| Crystal | Space group | Method | Remark | Result | observed |
|---|---|---|---|---|---|
| magnesium monoxide | - | B3LYP | - | TO phonon wavenumber at the Brillouin zone centre 372 cm⁻¹ | zone-centre TO phonon = 398 cm⁻¹ (table mostly at 300 K) |
| orthorhombic nickel(II) niobate | Pbcn | rVV10 | - | Ni spin moment 1.54 μ_B | - |
| cadmium thiogallate (CdGa₂S₄) | - | LAK | - | length of lattice vector a 5.669 angstrom; lattice constant c 10.318 angstrom | a = 5.576, c = 10.074 Å (diffraction) |
| Heusler Co₂MnSi | Fm3̄m | BEEF-vdW | - | net spin moment 1.25 μB/atom | saturation moment per atom = 1.24 μB (L2_1) |
| tetragonal thallium indium selenide | - | SCAN | - | incompressibility 29 GPa | - |
| Gd2O3 | Ia-3 | B3LYP | - | formation energy from the elements -3.78 eV per atom | formation enthalpy = -1819.6 kJ/mol (298.15 K) |
| rock-salt LaN | Fm-3m | DFT (PBE) | - | formation energy from the elements -1.28 eV per atom | formation enthalpy = -72 kcal/mol (NaCl type) |
| hexagonal Lu₅Si₃ | P6₃/mcm | PBE0 | - | average volume per atom 22.6 Å³ per atom | volume = 22.35 Å³/atom (diffraction) |
| monoclinic Na₂In₂GeS₆ | Cc | AM05 | - | length of lattice vector a 12.115 angstrom; lattice constant b 8.055 angstrom; lattice constant c 12.416 angstrom; β angle 108.24 ° | a = 12.165, b = 7.821, c = 12.236 Å (single crystal, 293 K, single-crystal X-ray diffraction, on the paper's own axes) |
| Cd4As2Br3 | Pa-3 | r2SCAN0 | - | computed band gap 2.75 eV | - |
| rhombohedral cadmium dichloride | R3̄m | r2SCAN+D4 | - | computed E_g (direct) 4.37 eV | band gap = 6.4 eV (single crystal, near-normal-incidence reflectance) |
| Rh2VSn | I4/mmm | r2SCAN0 | - | average volume per atom 15.1 Å³ per atom | volume = 15.04 Å³/atom (diffraction) |
| tetragonal yttrium tetraboride | P4/mbm | DFT (r2SCAN) | - | length of lattice vector a 7.104 angstrom; lattice constant c 4.017 angstrom | a = 7.09, c = 4.01 Å (tetragonal D1e) |
| hexagonal perovskite Ba₅Ta₄O₁₅ | - | r2SCANh | - | computed E_g (direct) 4.48 eV | - |
| orthorhombic Ag₂Nb(S₂)(P₂S₆) | Pnma | HSE06+D3 | - | computed E_g (direct) 2.60 eV | - |
| cubic CeRh₃ | Pm3̄m | BEEF-vdW, with its ensemble's spread | - | formation energy from the elements -0.63 eV per atom | - |
| CsCl-type HfRh | - | DFT (r2SCAN) | - | energy of cohesion 6.82 eV per atom | - |
| orthorhombic Fe₄O₅ | Cmcm | vdW-DF3-opt2 | - | length of lattice vector a 2.750 angstrom; lattice constant b 9.985 angstrom; lattice constant c 12.618 angstrom | a = 2.893, b = 9.807, c = 12.583 Å (X-ray powder diffraction, on the paper's own axes) |
| pseudowollastonite-type strontium metasilicate | - | r2SCAN0 | - | length of lattice vector a 12.293 angstrom; lattice constant b 7.124 angstrom; lattice constant c 10.845 angstrom; β angle 111.60 ° | a = 12.305, b = 7.129, c = 10.861 Å (single crystal, single-crystal diffraction, on the paper's own axes) |
| cubic disodium telluride | Fm3̄m | vdW-DF3-opt2 | - | length of lattice vector a 7.253 angstrom | a = 7.314 Å (antifluorite) |
| tetragonal CsAuBr3 perovskite | I4/mmm | LAK | - | computed band gap 0.77 eV | band gap = 1.6 eV (optical measurement) |
| tetragonal ScAu₂ | I4/mmm | optB88-vdW | - | length of lattice vector a 3.562 angstrom; lattice constant c 8.793 angstrom | a = 3.508, c = 8.725 Å (MoSi2 type) |
| zinc-blende copper monochloride | F4̄3m | HSEsol | - | average volume per atom 19.1 Å³ per atom | volume = 19.90 Å³/atom (diffraction) |
| tetragonal diiron arsenide | P4/nmm | revPBE | in its own antiferromagnetic order | net spin moment 0.00 μB/atom | - |